{"compound": "SrGa2S2Se2", "space_group": "Cccm, no. 66", "method": "PET-MAD-S 1.6+D3(BJ) (machine-learned potential)", "wavenumber of the lowest-lying optical phonon at the Brillouin zone centre (negative if imaginary) [1/cm]": 55.16, "mean κ_lat (T = 300 K) [W m⁻¹ K⁻¹]": 2.839, "mean phonon thermal conductivity κ_ph at 300 K, excluding phonon-isotope scattering [W m⁻¹ K⁻¹]": 2.882}
{"compound": "PtSeSO8", "space_group": "Cm, no. 8", "system": "+0.8% equibiaxial strain in (010)", "method": "rVV10", "wavenumber of the lowest-lying optical phonon at the Brillouin zone centre (negative if imaginary) [1/cm]": 78.41}
{"compound": "Au3AsTe4", "space_group": "I-42m, no. 121", "system": "+0.75% equibiaxial strain in (001)", "method": "DFT (PBEsol)", "wavenumber of the lowest-lying optical phonon at the Brillouin zone centre (negative if imaginary) [1/cm]": 27.08}
{"compound": "CuSnS3", "space_group": "R-3", "system": "-2.25% uniaxial strain along [0001]", "method": "DFT (LDA)", "remark": "doubtful: it relaxed to a cell whose proportions differ from the given one's by over 8%", "wavenumber of the lowest-lying optical phonon at the Brillouin zone centre (negative if imaginary) [1/cm]": 19.24}
{"compound": "indium bismuth selenide InBiSe", "space_group": "P21/m, no. 11", "method": "rVV10", "wavenumber of the lowest-lying optical phonon at the Brillouin zone centre (negative if imaginary) [1/cm]": 28.30}
{"compound": "full-Heusler Co2FeAl", "system": "-1% equibiaxial strain in (001)", "method": "DFT (r2SCAN)", "wavenumber of the lowest-lying optical phonon at the Brillouin zone centre (negative if imaginary) [1/cm]": 255.8}
{"compound": "ideal beta-cristobalite GaPO4", "method": "DFT (r2SCAN)", "wavenumber of the lowest-lying optical phonon at the Brillouin zone centre (negative if imaginary) [1/cm]": -129.2, "ε_∞ (isotropic average)": 2.052, "zero-frequency electronic refractive index (directional average)": 1.433, "optical birefringence (extraordinary minus ordinary)": 0.000, "measured": "GaPO4 (P3121): electronic permittivity 2.57 (optical); GaPO4 (cristobalite type): refractive index 1.56 (at 589 nm)"}
{"compound": "Sr2SeH2", "space_group": "I4/mmm", "system": "+6.75% shear strain between [110] and [001]", "method": "DFT (r2SCAN)", "wavenumber of the lowest-lying optical phonon at the Brillouin zone centre (negative if imaginary) [1/cm]": 80.19, "ε_∞ (isotropic average)": 4.556, "zero-frequency electronic refractive index (directional average)": 2.134}
{"compound": "hafnium titanium sulfide Hf5TiS6", "space_group": "P-62m, no. 189", "system": "+1% equibiaxial strain in (0001)", "method": "hybrid DFT (HSE06)", "wavenumber of the lowest-lying optical phonon at the Brillouin zone centre (negative if imaginary) [1/cm]": 128.5}
{"compound": "intermetallic Ta2NbMo3", "space_group": "R-3m, no. 166", "method": "DFT (PBEsol)", "wavenumber of the lowest-lying optical phonon at the Brillouin zone centre (negative if imaginary) [1/cm]": 120.0, "phonon contribution to the basal-plane electrical resistivity at 300 K [micro-ohm cm]": 32.14, "ρ_c (phonon-limited, 300 K) [micro-ohm cm]": 40.56, "λ": 0.537, "mean free path l_e of conduction electrons at 300 K [nm]": 3.990}
{"compound": "ordered Hg0.5Zn0.5Se", "space_group": "Cm, no. 8", "method": "DFT (r2SCAN)", "wavenumber of the lowest-lying optical phonon at the Brillouin zone centre (negative if imaginary) [1/cm]": 18.96}
{"compound": "Ba3Zr2PbO9", "space_group": "P-3m1", "system": "-2.25% biaxial strain in the (0001) plane, other dimensions held", "method": "DFT (PBEsol)", "wavenumber of the lowest-lying optical phonon at the Brillouin zone centre (negative if imaginary) [1/cm]": -39.88, "ε_∞ (isotropic average)": 5.019, "zero-frequency electronic refractive index (directional average)": 2.240, "optical birefringence (extraordinary minus ordinary)": 0.014}
{"compound": "intermetallic Ca2NiAuIn4", "space_group": "Amm2, no. 38", "method": "hybrid DFT (HSE06)", "wavenumber of the lowest-lying optical phonon at the Brillouin zone centre (negative if imaginary) [1/cm]": 69.21}
{"compound": "scandium zinc indium oxide ScZn3InO6", "space_group": "R3m, no. 160", "method": "MACE-MPA-0 (machine-learned potential)", "wavenumber of the lowest-lying optical phonon at the Brillouin zone centre (negative if imaginary) [1/cm]": 53.59}
{"compound": "Sr3Al2As3P", "space_group": "C2, no. 5", "system": "+2.4% [100] uniaxial strain", "method": "DFT (PBEsol)", "wavenumber of the lowest-lying optical phonon at the Brillouin zone centre (negative if imaginary) [1/cm]": 56.27}
{"compound": "barium bismuth niobium oxide Ba2BiNbO6", "space_group": "C2/m, no. 12", "method": "DFT (PBEsol)", "wavenumber of the lowest-lying optical phonon at the Brillouin zone centre (negative if imaginary) [1/cm]": 61.33, "ε_∞ (isotropic average)": 6.061, "zero-frequency electronic refractive index (directional average)": 2.462}